First-principles data

columbite CaNb2O6 / r2SCAN+D3 / lattice parameter a 14.964 Å / unit cell dimension b 5.734 Å / c lattice constant 5.205 Å; vs experiment: a = 14.986, b = 5.748, c = 5.225 Å (powder, X-ray diffraction, on the paper's own axes)
Li2GeO3 (Cmc21) / rev-vdW-DF2 / lattice parameter a 9.632 Å / unit cell dimension b 5.478 Å / c lattice constant 4.894 Å; vs experiment: a = 9.634, b = 5.481, c = 4.843 Å (diffraction, on the paper's own axes)
tolbachite (CuCl2) (C2/m) / PBEsol / lattice parameter a 6.937 Å / unit cell dimension b 3.257 Å / c lattice constant 7.004 Å / interaxial angle β 122.17 deg; vs experiment: a = 6.897, b = 3.296, c = 6.816 Å (monoclinic layered, 293 K, x-ray powder diffraction, on the paper's own axes)
ScAu2 (I4/mmm, tetragonal) / HSEsol / lattice parameter a 3.493 Å / c lattice constant 8.738 Å; vs experiment: a = 3.508, c = 8.725 Å (MoSi2 type)
Th3N4 (R-3m, rhombohedral) / PBE0 / lattice parameter a 3.857 Å / c lattice constant 27.410 Å; vs experiment: a = 3.871, c = 27.385 Å (hR7)
MnIrSn (F-43m) / vdW-DF-cx / lattice parameter a 6.077 Å; vs experiment: a = 6.182 Å (diffraction)
alpha-BiTaO4 / B3LYP / lattice parameter a 5.734 Å / unit cell dimension b 11.938 Å / c lattice constant 5.048 Å; vs experiment: a = 5.638, b = 11.773, c = 4.961 Å (diffraction, on the paper's own axes)
cerussite (PbCO3) (Pnma, orthorhombic) / revPBE / lattice parameter a 6.515 Å / unit cell dimension b 5.295 Å / c lattice constant 8.597 Å; vs experiment: a = 6.147, b = 5.183, c = 8.499 Å (diffraction, on the paper's own axes)
MgBr2 (P-3m1, trigonal) / optB88-vdW / lattice parameter a 3.856 Å / c lattice constant 6.257 Å; vs experiment: a = 3.82 Å (CdI2 type)
rock-salt PrAs / r2SCAN+D3 / lattice parameter a 6.062 Å; vs experiment: a = 6.01 Å (NaCl type, 298 K)
double perovskite Ba2CoWO6 / PBE+D3 / lattice parameter a 8.095 Å; vs experiment: a = 8.103 Å (diffraction)
GdCd4O(BO3)3 (Cm, monoclinic) / vdW-DF2 / lattice parameter a 8.137 Å / unit cell dimension b 16.199 Å / c lattice constant 3.613 Å / interaxial angle β 100.17 deg